Computed values

We ran PET-OMat-S (machine-learned potential) on SnCo₂Fe₂ (space group R-3m, no. 166) and found that its isotropic shear modulus μ (Hill approximation) is 59.04 GPa, its polycrystalline Young's modulus (Hill) is 156.8 GPa, its elastic tensor component C11 is 264.8 GPa, its elastic tensor component C12 is 103.1 GPa, its elastic tensor component C13 is 95.41 GPa and its elastic tensor component C33 is 248.0 GPa. When Pt₂NiFe (space group P-1, no. 2) is calculated with HSE06, the calculated bandgap is 0.0 eV. When CsCl-type AgLi (space group Pm-3m) (on the lattice of AgZn) is calculated with AM05 (remark: without LO-TO splitting), the highest phonon wavenumber at q = 0 (without LO–TO splitting) is 339 cm^-1. When CuYSTe (space group P2₁/c, no. 14) ([010]–[100] shear strain: +2.25%) is calculated with r2SCAN, the hole eff. mass (directional harmonic avg.) is 0.458 m0, the E(ε) − E(0) is 1.266 meV atom⁻¹ and the shear stress σ_s is 0.829 GPa. When Sn₈GePb₇ (space group P-4, no. 81) is calculated with PBEsol, the volume is 37 Å³ per atom. We ran PBEsol on NiRu₇ (space group Fm-3m, no. 225) and found that its B_0 is 329 GPa. When AlPt₁₂Fe₃ (space group P4/mmm, no. 123) (ε_biax = +0.75% in the (001) plane) is calculated with PBEsol, the net magnetization is 0.3 μB/atom. When BePb₂STe₂ (space group I4/mmm, no. 139) is calculated with r2SCAN, the density is 6.388 g/cm3, the mean nearest-neighbour distance is 2.465 Å, the cell length a is 4.607 Å, the length of lattice vector c is 17.41 Å and the average nearest-neighbor distance at the 6-coordinate Be site is 2.954 Å. We ran SOGGA on RuPd5 (space group C2/m) (-0.8% uniaxial strain along [100]) and found that its volume is 14 Å³ per atom. We ran HSE06 on Pt6InSb (space group P4/mmm) and found that its N(E) within ~0.2 eV of E_F is 0.261 states/eV per atom. When Cd₂Pb₂S₃Se (space group P4/mmm, no. 123) is calculated with MACE-MPA-0 (machine-learned potential), the formation energy per atom is -0.5 eV atom⁻¹. When GaInLa₂ (space group P4/mmm, no. 123) is calculated with PBEsol, the cell length a is 3.787 Å, the length of lattice vector c is 7.669 Å, the density is 6.981 g/cm3 and the mean nearest-neighbour distance is 3.260 Å. When Si₂HCl₅ (space group P2₁/c, no. 14) (under 0.5 GPa pressure) is calculated with r²SCAN+D3(BJ), the cell length a is 7.047 Å, the length of lattice vector b is 12.21 Å, the length of lattice vector c is 9.585 Å, the density is 1.973 g/cm3, the mean nearest-neighbour distance is 1.896 Å and the shortest Cl–neighbor distance in the first coordination shell is 2.034 Å. We ran HSE06+D3 on SbSeBr (space group P3m1, no. 156) and found that its cell length a is 4.015 Å, its length of lattice vector c is 6.512 Å, its density is 5.126 g/cm3 and its mean nearest-neighbour distance is 2.839 Å. In experiments on SbSeBr (Pnma), the density is 5.57 g/cm³ (298 K, X-ray). We ran r2SCAN on Hg₂Sn₅Se₃Te₄ (space group Imm2, no. 44) and found that its N(E) within ~0.4 eV of E_F is 0.332 states/eV per atom. When Mo₃Ti₅C₂N₂ (space group C2, no. 5) ([100]–[010] shear strain: +2.25%) is calculated with optB88-vdW, the N(E) within ~0.4 eV of E_F is 0.632 states/eV per atom. When Fe₂CrMn₅Mo₄ (space group C2/m, no. 12) is calculated with LDA, the formation energy per atom is -0.1 eV atom⁻¹. We ran HSE06 on NbTaLa₂O₈ (space group C2, no. 5) and found that its calculated bandgap is 5.4 eV. When Cd₃CrTe₄ (space group P-43m, no. 215) is calculated with MACE-MPA-0 (machine-learned potential), the volume is 37 Å³ per atom. When NiCoRu₂Sr₄Si₄ (space group Fmm2, no. 42) is calculated with HSE06, the N(E) within ~0.4 eV of E_F is 0.446 states/eV per atom. When antifluorite Be₂C is calculated with HSE06, the calculated bandgap is 1.9 eV. When Nb2O5 (space group C2/m) (+1.5% shear strain between [001] and [010]) is calculated with DD-r²SCANH, the calculated bandgap is 5.1 eV. When unstrained Nb2O5 (orthorhombic, Pbam) is measured, the band gap is 3.5 eV. We ran r2SCAN on AlRu₅Ti₄ (space group P4/mmm, no. 123) and found that its N(E) within ~0.2 eV of E_F is 0.227 states/eV per atom. When GaInN₂ (space group R-3m, no. 166) is calculated with GW (G0W0 from HSE06), the calculated bandgap is 1.6 eV. In the lab, In0.5Ga0.5N (alloy, wurtzite, P63mc) shows a band gap of 1.75 eV (film, 295 K, optical absorption).